DFT (r2SCAN) gives the (110) facet of tetragonal ScFe4Co3 (space group P4/mmm) an E_surf of 2.11 J/m^2.

DFT (r2SCAN) gives tetragonal ThTeS (space group P4/nmm) a lowest antisite pair formation energy of 7.90 eV.

DFT (r2SCAN) gives a neutral O vacancy in triclinic Y3CuO6 (space group P-1) a vacancy-induced change in total magnetic moment of 2 μB.

HSE06+D3 predicts that rhombohedral HgW2Te4 (space group R-3m) has an average volume per atom of 24.0 Å³ per atom.

r²SCAN+D4 gives monoclinic V(NH3)O2F (space group Pc) an average volume per atom of 8.8 Å³ per atom.

DFT (r2SCAN) gives Li2Ca4SiTe3 (space group Pmmn) a mass per unit volume of 3.54 g/cm3, an energy relative to the most stable decomposition products of 85 meV per atom and an atomization energy per atom of 3.53 eV atom⁻¹.

DFT (r2SCAN) gives monoclinic CaMgHf2N4 (space group P2/c) a donor level depth E_C − E_D (hydrogenic model) of 0.6 meV, a donor Bohr radius of 129.7 Å and a total (electronic + ionic) dielectric constant ε_0 for screening of a point charge of 99.3.

DFT (r2SCAN) predicts that rhombohedral La4Ni13Br (space group R-3m) (remark: the magnetic order is undecided) has a maximum on-site magnetic moment of 0.48 μB, a saturation magnetisation μ_0M_s of 0.09 T, an abs(P(E_F)) of 41 % and a magnetic energy difference ΔE = E_other − E_FM (lowest-energy other order) of 0.0 meV per magnetic atom.

DD-RSH-CAM with spin-orbit coupling predicts that rhombohedral HfGeSe3 (space group R-3) has a calculated VBM–CBM gap of 0.87 eV.

DFT (r2SCAN) predicts that tetragonal Ni2VPb (space group I4/mmm) has a magnetization M of 0.00 μB per atom.

DFT (r2SCAN) gives the (2-1-11) facet of trigonal Pt8Sn (space group P-31m) a work function φ of 5.49 eV.

DFT (r2SCAN) predicts that monoclinic Ba2Sr4C9 (space group C2/m) has a bulk modulus B of 60 GPa.

DFT (r2SCAN) gives orthorhombic CaLaN3 (space group Cmcm) an average volume per atom of 15.5 Å³ per atom.

DFT (r2SCAN) predicts that monoclinic ordered ZrGe0.125Si0.875 (space group Pm) has a rigidity modulus of 96 GPa and a tensile modulus of 236 GPa.

DFT (r2SCAN) predicts that the (10-11) facet of rhombohedral Ta13ZnC14 (space group R-3) has a work function φ of 4.13 eV.

r²SCAN+rVV10 gives the (101) facet of tetragonal BaSrSb (space group I4/mmm) a work function φ of 2.28 eV.

DFT (r2SCAN) predicts that barium tetragermanate-type BaSi4O9 (space group P321) has an average volume per atom of 11.7 Å³ per atom.

DFT (r2SCAN) predicts that trigonal TaFeIr2Al2 (space group P-3m1) has a square root of the Fermi-surface average of v_F² of 3.45 10⁵ m/s, a plasma frequency along the a axis of 3.02 eV, a plasma frequency along the b axis of 3.02 eV and an intraband plasma frequency for c-axis polarisation of 2.85 eV.

the study of a defect (r²SCAN, against HSE06's band edges) predicts that an Al substitutional on Ti in orthorhombic CaTi2O5 (space group Pbam) has a dopant E_form (mid-gap Fermi level) of 0.67 eV.

Experiment gives Si3N4 (amorphous) an electron affinity of 2.1 eV. band alignment in G0W0 (on r²SCAN's bands) predicts that the (100) facet of cubic Si3N4 (remark: about 0.3 eV more on a face of like energy) has a G₀W₀ ionisation potential (IP) of 8.34 eV and an EA (G0W0, most stable surface) of 2.87 eV.

DFT (r2SCAN) gives the (001) surface of Hf8N (space group P2/m) a work function φ of 4.49 eV.

DFT (r2SCAN) predicts that the (0001) facet of hexagonal TiTaAuN (space group P63mc) has an adsorption energy of the undissociated H2O molecule with the r²SCAN meta-GGA of -0.79 eV.

r²SCAN+U predicts that rhombohedral Mo2O3 (space group R-3c) has a mass per unit volume of 6.62 g/cm3 and an energy relative to the most stable decomposition products of -79 meV per atom.

In experiments on Na2Mn3O7 (P-1), the volume is 11.43 Å³/atom (diffraction). r²SCAN+U gives Na2Mn3O7 (space group P-1) an average volume per atom of 11.4 Å³ per atom.